Computed values

orthorhombic InBAsSb (Pmm2, orthorhombic) by PBE (remark: doubtful: it includes the strain energy of another functional's geometry) → enthalpy of formation 0.30 eV atom⁻¹
trigonal CoCu₅Sn₆ (P3̄m1, trigonal), uniaxial strain ε = +1% along [11̄00] by PBE → volume 19.0 Å³ per atom
monoclinic Ga₇AlP₃As₅ (Cm, monoclinic) by PET-OMAD-S+D3(BJ) (machine-learned potential) → GH 39.81 GPa, modulus of elasticity (Hill average) 101.5 GPa
In₂SeS, two-dimensional structure by PBEsol → cell length a 3.935 Å, lattice parameter b 10.97 Å, average nearest-neighbor distance 2.565 Å, distance between the outermost atomic planes 3.246 Å
Li2O (Pn-3m) by PBE+D3 → volume 11.5 Å³ per atom [observed: Li2O (Fm-3m): volume 8.22 Å³/atom (diffraction)]
Cs2Mn3O4 (C2/c) by r2SCAN → maximum spin magnetic moment on a single atom 4.390 Bohr magnetons
tetragonal Bi₂OS₂ (P4/nmm, tetragonal) by PBE+D3(BJ) → volume 21.6 Å³ per atom
orthorhombic BaSrTa₂O₆ (Amm2, orthorhombic) by r2SCAN → D(E) averaged from about 0.2 eV below to about 0.2 eV above EF 0.234 states/eV per atom
monoclinic HfTiSiGe (Pm, monoclinic), biaxial ε∥ = -3%, (001) plane by PBEsol (remark: doubtful) → E_strained − E_unstrained 23.96 meV per atom
NaCl-type KI, at p = 1.5 GPa by r²SCAN+D3(BJ) → directional harmonic mean hole mass ⟨1/mh*⟩⁻¹ 0.928 m0
tetragonal Sb₂IrCoO₆ (P4mm, tetragonal) by rev-vdW-DF2 → enthalpy of formation -0.90 eV atom⁻¹
rhombohedral MoCu (R3̄m, rhombohedral) by PBE (remark: doubtful: it includes the strain energy of another functional's geometry) → enthalpy of formation 0.35 eV atom⁻¹
tetragonal LaRhAs (I4₁md, tetragonal), uniaxial strain ε = +3% along [110] by PBEsol → D(E) averaged from about 0.2 eV below to about 0.2 eV above EF 0.571 states/eV per atom, E_strained − E_unstrained 5.268 meV per atom, axial stress under uniaxial loading (tensile positive) 2.616 GPa
rhombohedral RbLaS₂ (R3̄m, rhombohedral), uniaxial strain ∥ [0001]: +1.6%, transverse dimensions constant by r2SCAN → theoretical band gap 2.89 eV [observed: RbLaS2 (R-3m): optical gap 3.84 eV (at room temperature, from photoluminescence excitation spectra, on an Eu-doped single crystal)]
trigonal Cd₂SeTe (P3m1, trigonal), under biaxial strain of +3% in the (0001) plane, other dimensions fixed by PBE (remark: without LO-TO splitting) → highest Γ-point phonon frequency 153 1/cm
triclinic SnGeSi₂O₈ (P1, triclinic), biaxial ε∥ = -0.5%, (001) plane by rigid-ion Morse (force field) → E_strained − E_unstrained 0.042 meV per atom, average in-plane normal stress (+ tensile, − compressive) -0.074 GPa
tetragonal CaZrO₂Se (P4/mmm, tetragonal) by PBE → volume 18.9 Å³ per atom
orthorhombic SiC (Imm2, orthorhombic) by SevenNet-0 (machine-learned potential) → enthalpy of formation 0.08 eV atom⁻¹ [observed: SiC (3C, F-43m): formation enthalpy -62.7 kJ/mol (298 K)]
B1 CaTe by revPBE → volume 33.7 Å³ per atom [observed: volume 31.93 Å³/atom (diffraction)]
monoclinic Al₆AsP₂Sb₃ (Cm, monoclinic), uniaxial strain ε = +0.8% along [001] by PBE → electron effective mass m* 0.12 m0
rutile FeF₂ (P4₂/mnm, tetragonal) by PBEsol → theoretical min. direct gap 0.219 eV
tetragonal CuBiO₂ (P4mm, tetragonal) by PBE → mass density 8.351 g cm⁻³, average nearest-neighbor distance 2.128 Å, cell length a 4.072 Å, c 3.652 Å, average Cu-site bond length (4 nearest neighbors) 2.065 Å
Sc2O3 (R-3c), at 4 GPa by PBE (remark: doubtful) → directional harmonic mean hole mass ⟨1/mh*⟩⁻¹ 1.386 m0
monoclinic AsSb₃STe₂Se₃ (Cm, monoclinic) by PBE (remark: doubtful: it includes the strain energy of another functional's geometry) → enthalpy of formation -0.10 eV atom⁻¹